Computed values

AlSiTe (space group R-3m), temperature: 300
functional: Boltzmann equation in PET-OMAD, on a structure that the potential relaxed and DFT didn't
proportion of lattice thermal conductivity due to interband phonon tunnelling at 300 K (Boltzmann transport, machine-learned interatomic potential): 0.26 %
four-phonon scattering rate normalized to the total rate for heat-carrying phonons at 300 K (BTE with MLP force constants): 11.4 %
Λ at κ_cum/κ_L = 0.5 (MLP-based phonon BTE, 300 K): 105.7 nm
300 K lattice thermal conductivity (LTC) along a from the Peierls–Boltzmann equation using a machine-learned potential: 27.94 W m-1 K-1
MLIP-BTE κ_l ∥ b at 300 K: 27.94 W m-1 K-1
c-axis phonon thermal conductivity κ_ph at T = 300 K (Boltzmann transport equation, MLFF): 2.01 W m-1 K-1

ZnNiMnO4 (space group P4322), temperature: 300, grain: 20
functional: Boltzmann equation in PET-OMat, on a structure that the potential relaxed and DFT didn't
proportion of lattice thermal conductivity due to interband phonon tunnelling at 300 K (Boltzmann transport, machine-learned interatomic potential): 1.91 %
four-phonon scattering rate normalized to the total rate for heat-carrying phonons at 300 K (BTE with MLP force constants): 3.4 %
Λ at κ_cum/κ_L = 0.5 (MLP-based phonon BTE, 300 K): 159.5 nm
300 K lattice thermal conductivity (LTC) along a from the Peierls–Boltzmann equation using a machine-learned potential: 20.50 W m-1 K-1
MLIP-BTE κ_l ∥ b at 300 K: 20.50 W m-1 K-1
c-axis phonon thermal conductivity κ_ph at T = 300 K (Boltzmann transport equation, MLFF): 22.70 W m-1 K-1

Li3CuO3 (space group P42/mnm), temperature: 300
functional: Boltzmann equation in PET-OMat, on a structure that the potential relaxed and DFT didn't
proportion of lattice thermal conductivity due to interband phonon tunnelling at 300 K (Boltzmann transport, machine-learned interatomic potential): 15.11 %
four-phonon scattering rate normalized to the total rate for heat-carrying phonons at 300 K (BTE with MLP force constants): 11.1 %
Λ at κ_cum/κ_L = 0.5 (MLP-based phonon BTE, 300 K): 38.6 nm
300 K lattice thermal conductivity (LTC) along a from the Peierls–Boltzmann equation using a machine-learned potential: 5.29 W m-1 K-1
MLIP-BTE κ_l ∥ b at 300 K: 5.29 W m-1 K-1
c-axis phonon thermal conductivity κ_ph at T = 300 K (Boltzmann transport equation, MLFF): 4.27 W m-1 K-1

MgHgTeSe (space group R3m), temperature: 300
functional: Boltzmann equation in PET-MAD, on a structure that the potential relaxed and DFT didn't
proportion of lattice thermal conductivity due to interband phonon tunnelling at 300 K (Boltzmann transport, machine-learned interatomic potential): 4.22 %
four-phonon scattering rate normalized to the total rate for heat-carrying phonons at 300 K (BTE with MLP force constants): 29.1 %
Λ at κ_cum/κ_L = 0.5 (MLP-based phonon BTE, 300 K): 17.8 nm
300 K lattice thermal conductivity (LTC) along a from the Peierls–Boltzmann equation using a machine-learned potential: 2.29 W m-1 K-1
MLIP-BTE κ_l ∥ b at 300 K: 2.29 W m-1 K-1
c-axis phonon thermal conductivity κ_ph at T = 300 K (Boltzmann transport equation, MLFF): 1.65 W m-1 K-1

defect chalcopyrite ZnAl2Te4, temperature: 300, grain: 20
functional: Boltzmann equation in PET-MAD, on a structure that the potential relaxed and DFT didn't
proportion of lattice thermal conductivity due to interband phonon tunnelling at 300 K (Boltzmann transport, machine-learned interatomic potential): 1.00 %
four-phonon scattering rate normalized to the total rate for heat-carrying phonons at 300 K (BTE with MLP force constants): 7.0 %
Λ at κ_cum/κ_L = 0.5 (MLP-based phonon BTE, 300 K): 109.3 nm
300 K lattice thermal conductivity (LTC) along a from the Peierls–Boltzmann equation using a machine-learned potential: 6.47 W m-1 K-1
MLIP-BTE κ_l ∥ b at 300 K: 6.47 W m-1 K-1
c-axis phonon thermal conductivity κ_ph at T = 300 K (Boltzmann transport equation, MLFF): 7.12 W m-1 K-1

RbAgPS3 (space group C2/m), temperature: 300
functional: Boltzmann equation in PET-MAD, on a structure that the potential relaxed and DFT didn't
proportion of lattice thermal conductivity due to interband phonon tunnelling at 300 K (Boltzmann transport, machine-learned interatomic potential): 20.23 %
four-phonon scattering rate normalized to the total rate for heat-carrying phonons at 300 K (BTE with MLP force constants): 19.2 %
Λ at κ_cum/κ_L = 0.5 (MLP-based phonon BTE, 300 K): 6.2 nm
300 K lattice thermal conductivity (LTC) along a from the Peierls–Boltzmann equation using a machine-learned potential: 0.42 W m-1 K-1
MLIP-BTE κ_l ∥ b at 300 K: 0.53 W m-1 K-1
c-axis phonon thermal conductivity κ_ph at T = 300 K (Boltzmann transport equation, MLFF): 1.03 W m-1 K-1

Sr3ScGaO6 (space group R-3c), temperature: 300
functional: Boltzmann equation in PET-OMat, on a structure that the potential relaxed and DFT didn't
proportion of lattice thermal conductivity due to interband phonon tunnelling at 300 K (Boltzmann transport, machine-learned interatomic potential): 15.11 %
four-phonon scattering rate normalized to the total rate for heat-carrying phonons at 300 K (BTE with MLP force constants): 5.6 %
Λ at κ_cum/κ_L = 0.5 (MLP-based phonon BTE, 300 K): 15.2 nm
300 K lattice thermal conductivity (LTC) along a from the Peierls–Boltzmann equation using a machine-learned potential: 3.82 W m-1 K-1
MLIP-BTE κ_l ∥ b at 300 K: 3.82 W m-1 K-1
c-axis phonon thermal conductivity κ_ph at T = 300 K (Boltzmann transport equation, MLFF): 6.91 W m-1 K-1

Mg2Sn2As3P (space group C2), temperature: 300
functional: Boltzmann equation in PET-MAD, on a structure that the potential relaxed and DFT didn't
proportion of lattice thermal conductivity due to interband phonon tunnelling at 300 K (Boltzmann transport, machine-learned interatomic potential): 0.00 %
four-phonon scattering rate normalized to the total rate for heat-carrying phonons at 300 K (BTE with MLP force constants): 9.0 %
Λ at κ_cum/κ_L = 0.5 (MLP-based phonon BTE, 300 K): 189.5 nm
300 K lattice thermal conductivity (LTC) along a from the Peierls–Boltzmann equation using a machine-learned potential: 13.36 W m-1 K-1
MLIP-BTE κ_l ∥ b at 300 K: 12.02 W m-1 K-1
c-axis phonon thermal conductivity κ_ph at T = 300 K (Boltzmann transport equation, MLFF): 11.98 W m-1 K-1

La6WO12 (space group R-3), temperature: 300
functional: Boltzmann equation in PET-MAD, on a structure that the potential relaxed and DFT didn't
proportion of lattice thermal conductivity due to interband phonon tunnelling at 300 K (Boltzmann transport, machine-learned interatomic potential): 17.00 %
four-phonon scattering rate normalized to the total rate for heat-carrying phonons at 300 K (BTE with MLP force constants): 6.0 %
Λ at κ_cum/κ_L = 0.5 (MLP-based phonon BTE, 300 K): 23.0 nm
300 K lattice thermal conductivity (LTC) along a from the Peierls–Boltzmann equation using a machine-learned potential: 2.56 W m-1 K-1
MLIP-BTE κ_l ∥ b at 300 K: 2.56 W m-1 K-1
c-axis phonon thermal conductivity κ_ph at T = 300 K (Boltzmann transport equation, MLFF): 3.12 W m-1 K-1

Hf2(CN2)N2 (space group P-3m1), temperature: 300
functional: Boltzmann equation in PET-MAD, on a structure that the potential relaxed and DFT didn't
proportion of lattice thermal conductivity due to interband phonon tunnelling at 300 K (Boltzmann transport, machine-learned interatomic potential): 4.50 %
four-phonon scattering rate normalized to the total rate for heat-carrying phonons at 300 K (BTE with MLP force constants): 17.5 %
Λ at κ_cum/κ_L = 0.5 (MLP-based phonon BTE, 300 K): 18.1 nm
300 K lattice thermal conductivity (LTC) along a from the Peierls–Boltzmann equation using a machine-learned potential: 4.62 W m-1 K-1
MLIP-BTE κ_l ∥ b at 300 K: 4.62 W m-1 K-1
c-axis phonon thermal conductivity κ_ph at T = 300 K (Boltzmann transport equation, MLFF): 4.28 W m-1 K-1

Ca2PF (space group Pnma), temperature: 300, grain: 20
functional: Boltzmann equation in PET-MAD, on a structure that the potential relaxed and DFT didn't
proportion of lattice thermal conductivity due to interband phonon tunnelling at 300 K (Boltzmann transport, machine-learned interatomic potential): 10.77 %
four-phonon scattering rate normalized to the total rate for heat-carrying phonons at 300 K (BTE with MLP force constants): 9.6 %
Λ at κ_cum/κ_L = 0.5 (MLP-based phonon BTE, 300 K): 8.9 nm
300 K lattice thermal conductivity (LTC) along a from the Peierls–Boltzmann equation using a machine-learned potential: 3.54 W m-1 K-1
MLIP-BTE κ_l ∥ b at 300 K: 4.26 W m-1 K-1
c-axis phonon thermal conductivity κ_ph at T = 300 K (Boltzmann transport equation, MLFF): 2.82 W m-1 K-1

Al2CO (space group Pna21), temperature: 300
functional: Boltzmann equation in PET-MAD, on a structure that the potential relaxed and DFT didn't
proportion of lattice thermal conductivity due to interband phonon tunnelling at 300 K (Boltzmann transport, machine-learned interatomic potential): 2.00 %
four-phonon scattering rate normalized to the total rate for heat-carrying phonons at 300 K (BTE with MLP force constants): 5.0 %
Λ at κ_cum/κ_L = 0.5 (MLP-based phonon BTE, 300 K): 43.5 nm
300 K lattice thermal conductivity (LTC) along a from the Peierls–Boltzmann equation using a machine-learned potential: 21.69 W m-1 K-1
MLIP-BTE κ_l ∥ b at 300 K: 27.44 W m-1 K-1
c-axis phonon thermal conductivity κ_ph at T = 300 K (Boltzmann transport equation, MLFF): 27.20 W m-1 K-1

orthorhombic ZnGeN2 (space group Pna21), temperature: 300
functional: Boltzmann equation in PET-MAD, on a structure that the potential relaxed and DFT didn't
proportion of lattice thermal conductivity due to interband phonon tunnelling at 300 K (Boltzmann transport, machine-learned interatomic potential): 0.34 %
four-phonon scattering rate normalized to the total rate for heat-carrying phonons at 300 K (BTE with MLP force constants): 3.9 %
Λ at κ_cum/κ_L = 0.5 (MLP-based phonon BTE, 300 K): 459.5 nm
300 K lattice thermal conductivity (LTC) along a from the Peierls–Boltzmann equation using a machine-learned potential: 67.80 W m-1 K-1
MLIP-BTE κ_l ∥ b at 300 K: 64.08 W m-1 K-1
c-axis phonon thermal conductivity κ_ph at T = 300 K (Boltzmann transport equation, MLFF): 73.13 W m-1 K-1

TaSbO5 (space group C2/c), temperature: 300
functional: Boltzmann equation in PET-MAD, on a structure that the potential relaxed and DFT didn't
proportion of lattice thermal conductivity due to interband phonon tunnelling at 300 K (Boltzmann transport, machine-learned interatomic potential): 14.00 %
four-phonon scattering rate normalized to the total rate for heat-carrying phonons at 300 K (BTE with MLP force constants): 13.0 %
Λ at κ_cum/κ_L = 0.5 (MLP-based phonon BTE, 300 K): 17.3 nm
300 K lattice thermal conductivity (LTC) along a from the Peierls–Boltzmann equation using a machine-learned potential: 9.54 W m-1 K-1
MLIP-BTE κ_l ∥ b at 300 K: 3.38 W m-1 K-1
c-axis phonon thermal conductivity κ_ph at T = 300 K (Boltzmann transport equation, MLFF): 2.09 W m-1 K-1

MgSiN2 (space group Pna21), temperature: 300
functional: Boltzmann equation in PET-MAD, on a structure that the potential relaxed and DFT didn't
proportion of lattice thermal conductivity due to interband phonon tunnelling at 300 K (Boltzmann transport, machine-learned interatomic potential): 0.69 %
four-phonon scattering rate normalized to the total rate for heat-carrying phonons at 300 K (BTE with MLP force constants): 2.2 %
Λ at κ_cum/κ_L = 0.5 (MLP-based phonon BTE, 300 K): 178.1 nm
300 K lattice thermal conductivity (LTC) along a from the Peierls–Boltzmann equation using a machine-learned potential: 46.40 W m-1 K-1
MLIP-BTE κ_l ∥ b at 300 K: 49.54 W m-1 K-1
c-axis phonon thermal conductivity κ_ph at T = 300 K (Boltzmann transport equation, MLFF): 49.48 W m-1 K-1

AlGeTe3 (space group P-31m), temperature: 300
functional: Boltzmann equation in PET-MAD, on a structure that the potential relaxed and DFT didn't
proportion of lattice thermal conductivity due to interband phonon tunnelling at 300 K (Boltzmann transport, machine-learned interatomic potential): 4.46 %
four-phonon scattering rate normalized to the total rate for heat-carrying phonons at 300 K (BTE with MLP force constants): 5.0 %
Λ at κ_cum/κ_L = 0.5 (MLP-based phonon BTE, 300 K): 49.5 nm
300 K lattice thermal conductivity (LTC) along a from the Peierls–Boltzmann equation using a machine-learned potential: 5.34 W m-1 K-1
MLIP-BTE κ_l ∥ b at 300 K: 5.34 W m-1 K-1
c-axis phonon thermal conductivity κ_ph at T = 300 K (Boltzmann transport equation, MLFF): 0.62 W m-1 K-1

Mg2SnSiAs4 (space group I-4), temperature: 300
functional: Boltzmann equation in PET-MAD, on a structure that the potential relaxed and DFT didn't
proportion of lattice thermal conductivity due to interband phonon tunnelling at 300 K (Boltzmann transport, machine-learned interatomic potential): 0.32 %
four-phonon scattering rate normalized to the total rate for heat-carrying phonons at 300 K (BTE with MLP force constants): 9.4 %
Λ at κ_cum/κ_L = 0.5 (MLP-based phonon BTE, 300 K): 225.4 nm
300 K lattice thermal conductivity (LTC) along a from the Peierls–Boltzmann equation using a machine-learned potential: 15.38 W m-1 K-1
MLIP-BTE κ_l ∥ b at 300 K: 15.38 W m-1 K-1
c-axis phonon thermal conductivity κ_ph at T = 300 K (Boltzmann transport equation, MLFF): 15.72 W m-1 K-1

Li2Cr2TiO6 (space group C2/m), temperature: 300
functional: Boltzmann equation in PET-OMat, on a structure that the potential relaxed and DFT didn't
proportion of lattice thermal conductivity due to interband phonon tunnelling at 300 K (Boltzmann transport, machine-learned interatomic potential): 13.62 %
four-phonon scattering rate normalized to the total rate for heat-carrying phonons at 300 K (BTE with MLP force constants): 24.3 %
Λ at κ_cum/κ_L = 0.5 (MLP-based phonon BTE, 300 K): 16.6 nm
300 K lattice thermal conductivity (LTC) along a from the Peierls–Boltzmann equation using a machine-learned potential: 3.70 W m-1 K-1
MLIP-BTE κ_l ∥ b at 300 K: 8.20 W m-1 K-1
c-axis phonon thermal conductivity κ_ph at T = 300 K (Boltzmann transport equation, MLFF): 3.31 W m-1 K-1

Sr2ZnAsN (space group P21/m), temperature: 300
functional: Boltzmann equation in PET-MAD, on a structure that the potential relaxed and DFT didn't
proportion of lattice thermal conductivity due to interband phonon tunnelling at 300 K (Boltzmann transport, machine-learned interatomic potential): 3.44 %
four-phonon scattering rate normalized to the total rate for heat-carrying phonons at 300 K (BTE with MLP force constants): 8.5 %
Λ at κ_cum/κ_L = 0.5 (MLP-based phonon BTE, 300 K): 22.2 nm
300 K lattice thermal conductivity (LTC) along a from the Peierls–Boltzmann equation using a machine-learned potential: 2.96 W m-1 K-1
MLIP-BTE κ_l ∥ b at 300 K: 4.91 W m-1 K-1
c-axis phonon thermal conductivity κ_ph at T = 300 K (Boltzmann transport equation, MLFF): 2.52 W m-1 K-1

Cd5Te4S (space group I-4), temperature: 300
functional: Boltzmann equation in PET-MAD, on a structure that the potential relaxed and DFT didn't
proportion of lattice thermal conductivity due to interband phonon tunnelling at 300 K (Boltzmann transport, machine-learned interatomic potential): 2.76 %
four-phonon scattering rate normalized to the total rate for heat-carrying phonons at 300 K (BTE with MLP force constants): 22.5 %
Λ at κ_cum/κ_L = 0.5 (MLP-based phonon BTE, 300 K): 197.3 nm
300 K lattice thermal conductivity (LTC) along a from the Peierls–Boltzmann equation using a machine-learned potential: 4.09 W m-1 K-1
MLIP-BTE κ_l ∥ b at 300 K: 4.09 W m-1 K-1
c-axis phonon thermal conductivity κ_ph at T = 300 K (Boltzmann transport equation, MLFF): 3.45 W m-1 K-1

Ca2GeO4 (space group Pnma), temperature: 300
functional: Boltzmann equation in PET-MAD, on a structure that the potential relaxed and DFT didn't
proportion of lattice thermal conductivity due to interband phonon tunnelling at 300 K (Boltzmann transport, machine-learned interatomic potential): 5.08 %
four-phonon scattering rate normalized to the total rate for heat-carrying phonons at 300 K (BTE with MLP force constants): 3.6 %
Λ at κ_cum/κ_L = 0.5 (MLP-based phonon BTE, 300 K): 42.3 nm
300 K lattice thermal conductivity (LTC) along a from the Peierls–Boltzmann equation using a machine-learned potential: 4.80 W m-1 K-1
MLIP-BTE κ_l ∥ b at 300 K: 7.28 W m-1 K-1
c-axis phonon thermal conductivity κ_ph at T = 300 K (Boltzmann transport equation, MLFF): 8.08 W m-1 K-1
experiment: Ca2GeO4 (cunyite, Pnma): thermal conductivity = 0.03 W/(cm K) (298 K, Cr4+-doped laser crystal)

SrZn2N2 (space group P-3m1), temperature: 300, grain: 1
functional: Boltzmann equation in PET-MAD, on a structure that the potential relaxed and DFT didn't
proportion of lattice thermal conductivity due to interband phonon tunnelling at 300 K (Boltzmann transport, machine-learned interatomic potential): 2.63 %
four-phonon scattering rate normalized to the total rate for heat-carrying phonons at 300 K (BTE with MLP force constants): 7.1 %
Λ at κ_cum/κ_L = 0.5 (MLP-based phonon BTE, 300 K): 27.6 nm
300 K lattice thermal conductivity (LTC) along a from the Peierls–Boltzmann equation using a machine-learned potential: 8.59 W m-1 K-1
MLIP-BTE κ_l ∥ b at 300 K: 8.59 W m-1 K-1
c-axis phonon thermal conductivity κ_ph at T = 300 K (Boltzmann transport equation, MLFF): 9.17 W m-1 K-1

SnS2 (space group Fd-3m), temperature: 300
functional: Boltzmann equation in PET-MAD, on a structure that the potential relaxed and DFT didn't
proportion of lattice thermal conductivity due to interband phonon tunnelling at 300 K (Boltzmann transport, machine-learned interatomic potential): 5.69 %
four-phonon scattering rate normalized to the total rate for heat-carrying phonons at 300 K (BTE with MLP force constants): 3.8 %
Λ at κ_cum/κ_L = 0.5 (MLP-based phonon BTE, 300 K): 86.9 nm
300 K lattice thermal conductivity (LTC) along a from the Peierls–Boltzmann equation using a machine-learned potential: 6.57 W m-1 K-1
MLIP-BTE κ_l ∥ b at 300 K: 6.57 W m-1 K-1
c-axis phonon thermal conductivity κ_ph at T = 300 K (Boltzmann transport equation, MLFF): 6.57 W m-1 K-1
experiment: SnS2 (P-3m1): thermal conductivity = 3.45 W/(m K) (nanostructure, 16 nm, in the basal plane, 295 K, microfabricated thermoelectric measurement platform)

BaSn2O5 (space group Pbam), temperature: 300
functional: Boltzmann equation in PET-MAD, on a structure that the potential relaxed and DFT didn't
proportion of lattice thermal conductivity due to interband phonon tunnelling at 300 K (Boltzmann transport, machine-learned interatomic potential): 4.76 %
four-phonon scattering rate normalized to the total rate for heat-carrying phonons at 300 K (BTE with MLP force constants): 4.4 %
Λ at κ_cum/κ_L = 0.5 (MLP-based phonon BTE, 300 K): 73.3 nm
300 K lattice thermal conductivity (LTC) along a from the Peierls–Boltzmann equation using a machine-learned potential: 6.55 W m-1 K-1
MLIP-BTE κ_l ∥ b at 300 K: 7.97 W m-1 K-1
c-axis phonon thermal conductivity κ_ph at T = 300 K (Boltzmann transport equation, MLFF): 8.86 W m-1 K-1